Computed values

Compound	Space group	System	Theory	Remark	Result	experiment
BiSbS4	P1	-	GW (G0W0 from PBE)	-	calculated Eg 1.44 eV	-
Ti4ZrSe10	P-3m1	[1-100], [11-20] shear strain component = +1.5%	r²SCAN+D3(BJ)	-	average nearest-neighbor distance 2.571 Å; smallest first-neighbour distance of titanium 2.551 Å; maximum first-shell bond length around titanium 2.566 Å	-
MgMnSTe	P4/mmm	-	PBEsol	not the ground state	DOS within ~0.2 eV of EF 0.325 states/eV per atom; average electron speed at the Fermi level 4.372 10⁵ m/s; spin polarization ratio near the Fermi energy -28.65 %; maximum spin magnetic moment on a single atom 4.035 μ_B	-
V3GaC	Pm-3m	lattice fixed to that of Ti3GaC	PBEsol	-	magnetization M 0.40 μ_B/atom	-
alpha-niobium dioxide	I4_1/a	-	HSE06	-	calculated Eg 1.47 eV	band gap = 0.88 eV
TaRh5	Cmmm	-	HSE06	-	calculated Eg 0.00 eV	-
AgCNSe	Pnnm	-	r²SCAN	-	electron effective mass m* 0.51 mₑ	-
ReTe2 (rhenium ditelluride)	P6_3/mmc	-	rev-vdW-DF2	-	E_form 0.23 eV per atom	-
C6Cl4F8N2O6	P-1	-	HSE06+D3(BJ)	-	mean atomic volume 15.2 Å^3/atom	-
CdSc2SiO6	R3	-	MACE-MPA-0 (machine-learned potential)	without LO-TO splitting	top zone-centre optical mode 722 1/cm	-
C6Al2Cl10N2S4	P-1	-	rVV10	-	directionally averaged hole effective mass (harmonic mean) 2.660 mₑ	-
CsAlAsH	P3m1	+2.4% (0001) biaxial strain	HSE06	-	calculated minimum direct energy gap 2.361 eV; directionally averaged hole effective mass (harmonic mean) 1.160 mₑ; total energy per atom referenced to zero strain 7.802 meV/atom; direction-averaged in-plane stress σip (positive for tension) 2.035 GPa	-
Y3PdNiCuSi3	P-6	-	AM05	-	DOS within ~0.2 eV of EF 0.320 states/eV per atom	-
CuAgAl2S3Te	Pm	-	r²SCAN	-	calculated Eg 0.62 eV	-
Na3BrI2	P1	P1 order with 50% unlike pairs	PBEsol+D3(BJ)	doubtful: it includes the strain energy of another functional's geometry	E_form -1.61 eV per atom	-
VNbFe4	F-43m	lattice fixed to that of VReFe4	LDA (VWN)	doubtful	calculated Eg 0.00 eV	-
AgGa2PSe2	I-4m2	-	PET-OMat-S (machine-learned potential)	-	lowest optical phonon frequency at Γ (imaginary shown as negative) 40.11 1/cm	-
tetragonal calcium titanate perovskite	-	-1.5% axial strain in the [110] direction	r²SCAN+D3(BJ)	-	mean atomic volume 11.0 Å^3/atom	unstrained CaTiO3 (I4/mcm): volume = 11.76 Å³/atom (298 K, diffraction)
C7H7FO4	P-1	-	HSE06+D3	-	mean atomic volume 9.6 Å^3/atom	-
UFeS3	Cmcm	-	PBEsol	-	DOS within ~0.2 eV of EF 1.303 states/eV per atom; spin polarization ratio near the Fermi energy 86.51 %; maximum spin magnetic moment on a single atom 1.777 μ_B	-
Lu2Al3P3S3	Pmm2	-	PET-OMat-S (machine-learned potential)	without LO-TO splitting	top zone-centre optical mode 438 1/cm	-
RuRhNiCo	Cmm2	-	HSE06	doubtful: the cell isn't fully relaxed	E_form 0.05 eV per atom	-
wolframite-type indium vanadate	P2/c	+0.8% (001) biaxial strain	HSE06	-	calculated minimum direct energy gap 3.026 eV	-
antipolar orthorhombic hafnium oxide	-	[001], [010] shear strain component = +4.5%	M11	-	calculated Eg 11.83 eV	HfO2 (phase not stated): band gap = 6.0 eV (gate oxide)